DFT results

C6H8O2N2S (P-1), substitutional P on the S site (PS) by the study of a defect (r²SCAN+rVV10, along one configuration coordinate) → Huang–Rhys parameter S of the defect center 1.9, room-temperature linewidth of the acceptor emission band 0.51 eV
ordered Rb0.5Li0.5ScO2 (P6_3/mmc) by r²SCAN+rVV10 → heat of formation -3.12 eV per atom
A15 trichromium silicide by DFT-PBEsol → bulk modulus K 267 GPa
ZnGaAlSiAs4(102) slab (P-42_1m), slab: large by the study of adsorption in HSE06+D4 (starting from r²SCAN's structures) → H* adsorption energy ΔE_ads (hybrid DFT, HSE06+D4) -0.17 eV
InGaTe3 (Cc) by r²SCAN+rVV10 → heat of formation -0.39 eV per atom
SrLu2O4 (strontium lutetium oxide) (Pnma) by an estimate of Ce³⁺'s light (r²SCAN+U ΔSCF and a learned potential's force constants) → estimated Stokes shift of the Ce³⁺ emission 0.31 eV, estimated spectral width of each of the two luminescence bands of trivalent cerium at room temperature 233 meV
Mg3Be4CdH16 (P-4) by derived from HSE06, and from the study of self-trapping (r²SCAN, with the carrier's self-interaction removed), with any spin-orbit correction → calculated separation of the self-trapped hole level from the CBM (any SOC correction included in the gap) 1.22 eV
Sr12BiV7O32 (P1) by DFT (r2SCAN) → bulk modulus K 87 GPa
Sr7H12F2 (P-6) by DFT (r2SCAN) → density 3.57 g/cm^3, energy relative to the most stable decomposition products 60 meV per atom, energy of cohesion 3.13 eV per atom
ZB indium monoarsenide by r²SCAN+rVV10 → shear modulus 29 GPa, Young's modulus of elasticity 74 GPa [experiment: shear modulus 28 GPa, Young's modulus 74 GPa]
NiSi3 (R-3m) by DFT (r2SCAN) → average volume per atom 15.8 Å3/atom
NaCuO2 (sodium cuprate(III)) (Pnnm) by r²SCAN+U → density 4.39 g/cm^3, energy relative to the most stable decomposition products 28 meV per atom